formula & symmetry & case & experiment & method & remark & result \\
\hline
ordered Mg$_{0.4}$Zn$_{0.6}$Te & I-4m2, no. 119 & - & - & DFT-PBEsol & - & lowest optical phonon at the zone centre (negative if imaginary) 31.47 cm⁻¹ \\
Cs$_{2}$O$_{5}$SSe & P1, no. 1 & - & - & DFT-PBEsol & - & elastic Debye temperature 138.3 K \\
S$_{2}$Se$_{4}$Zr$_{3}$ & P-3m1, no. 164 & - & - & GFN1-xTB (tight binding) & doubtful: it relaxed to a cell whose proportions differ from the given one's by over 8% & calculated smallest direct gap 0.087 eV \\
Nb3AlCN & P-3m1 & - & - & DFT-PBEsol & - & formation energy -0.77 eV per atom \\
AlH$_{6}$Ni & R-3, no. 148 & - & - & DFT-PBEsol & without LO-TO splitting & highest zone-center phonon frequency 1882 cm⁻¹ \\
AlHg$_{2}$ & P2$_{1}$/m, no. 11 & in the Ag$_{2}$Al lattice & - & DFT-PBEsol & - & lowest optical phonon at the zone centre (negative if imaginary) 38.74 cm⁻¹ \\
Mo$_{2}$V$_{5}$ & R-3m, no. 166 & in the Nb$_{5}$Mo$_{2}$ lattice & - & DFT-r2SCAN & - & lowest optical phonon at the zone centre (negative if imaginary) 124.2 cm⁻¹ \\
CHfSiSn & P3m1, no. 156 & in the GeSiCSn lattice & - & DFT-HSE06 & - & lowest optical phonon at the zone centre (negative if imaginary) 95.70 cm⁻¹ \\
AuInO$_{4}$Ra$_{2}$ & P4/mmm, no. 123 & +1.5% (110) biaxial strain & - & PET-MAD-S 1.6 (machine-learned potential) & - & volume 19.7 Å³ per atom \\
CaInSY$_{2}$ & P4/mmm, no. 123 & - & - & DFT-r2SCAN & - & bulk modulus 59 GPa \\
WMoAl2 & Cmmm & - & - & DFT-HSE06 & doubtful: it includes the strain energy of another functional's geometry & formation energy 0.03 eV per atom \\
IrPTe & Pca2$_{1}$, no. 29 & - & - & DFT-PBEsol & - & bulk modulus 172 GPa \\
ordered Cd$_{0.2}$Hg$_{0.4}$Zn$_{0.4}$Te & Imm2, no. 44 & - & - & DFT-r2SCAN & - & mean electron effective mass 0.05 electron masses \\
F$_{3}$NO$_{4}$Sn$_{3}$ & R3, no. 146 & pressurized to 10 GPa & - & DFT-PBEsol & without LO-TO splitting & highest zone-center phonon frequency 1345 cm⁻¹ \\
CCdZr$_{3}$ & Pm-3m, no. 221 & - & - & r²SCAN+rVV10 & - & density of states within about 0.2 eV of the Fermi level 0.501 states/eV per atom \\
AsBrCaMg & P4/nmm, no. 129 & - & - & TASK & - & mean electron effective mass 0.82 electron masses \\
F$_{6}$FeLi & R-3, no. 148 & - & - & DFT (LDA) & - & volume 10.0 Å³ per atom \\
Ge$_{2}$Si$_{2}$TaW & Cm, no. 8 & - & - & SevenNet-0 (machine-learned potential) & - & formation energy -0.25 eV per atom \\
Mg2Si & Fm-3m & +1.2% uniaxial strain along [001] & - & DFT-r2SCAN & - & lowest optical phonon at the zone centre (negative if imaginary) 253.5 cm⁻¹ \\
ordered In$_{0.75}$Al$_{0.25}$As$_{0.75}$Sb$_{0.25}$ & Pmm2, no. 25 & - & - & BEEF-vdW & - & lowest optical phonon at the zone centre (negative if imaginary) 35.67 cm⁻¹ \\
GaPdV & P-62m, no. 189 & - & - & DFT-PBEsol & - & net magnetic moment 0.06 μB per atom \\
CaLaIrCu & Amm2 & - & - & vdW-DF-C09 & - & volume 22.2 Å³ per atom \\
Pd2Al & C2/m & - & - & N12 & - & volume 14.6 Å³ per atom \\
Br$_{4}$GaHg & P-1, no. 2 & pressurized to 3 GPa & - & PET-MAD-S 1.6+D3(BJ) (machine-learned potential) & - & lowest optical phonon at the zone centre (negative if imaginary) 25.84 cm⁻¹ \\
Sn5Se7 & C2/m & - & - & HISS & - & volume 27.3 Å³ per atom \\
ordered Ga$_{0.5}$Al$_{0.5}$P$_{0.75}$Sb$_{0.25}$ & R3m, no. 160 & sheared by +6.75% between the [0001] and [1-100] axes & - & GW (G₀W₀@HSE06) & - & calculated band gap 1.15 eV \\
AuInNiSn & P3m1, no. 156 & (11-20) biaxial strain, ε$_{∥}$ = +1.5%, ε$_{⊥}$ = 0 & - & DFT-PBEsol & - & resistivity at 300 K 9.5 μΩ cm \\
PtGe (platinum monogermanide) & R-3m, no. 166 & - & PtGe (Pnma): band gap 0 eV (a metal, no gap) & TM & - & calculated band gap 0.00 eV \\
Cs$_{3}$O$_{4}$Re & I-42m, no. 121 & - & - & r²SCAN+D3(BJ) & - & static dielectric constant 8.9 \\
CoMn$_{2}$Sn & F-43m, no. 216 & +1% (111) biaxial strain & - & WC & - & density of states within about 0.2 eV of the Fermi level 1.306 states/eV per atom; mean Fermi velocity 2.125 10⁵ m/s \\
AsIn$_{3}$NP & Imm2, no. 44 & - & - & DFT (LDA) & doubtful: it includes the strain energy of another functional's geometry & formation energy -0.10 eV per atom \\
Mn2Ga2Ge & P-3m1 & - & - & DFT-PBEsol & - & bulk modulus 122 GPa \\